Compound & Space group & System & Theory & Remark & Result & experiment \\
\hline
ZnTe & F-43m & (110) surface, ending in ZnTe over ZnTe, from the bulk band edges & r2SCAN+rVV10 & - & E_vac − E_VBM 5.36 eV & ionisation energy 5.76 eV ((110) face) \\
RbBi5Te8 & C2/m & Bi-site vacancy (V_Bi), Wyck. 4i, x/a = 0.2, y/b = 0, z/c = 0.85 & r2SCAN+rVV10 with HSE06 band edges & further charges may be stable & ZPL energy for hole capture by the 0 charge state 0.76 eV; relaxation energy for hole capture in charge state 0 0.68 eV; average vibrational quantum for hole capture by a center of charge 0 5 meV; lower bound on the HR factor for hole capture at charge 0 129.2; classical barrier height E_b for nonradiative h⁺ capture at q = 0 0.00 eV & - \\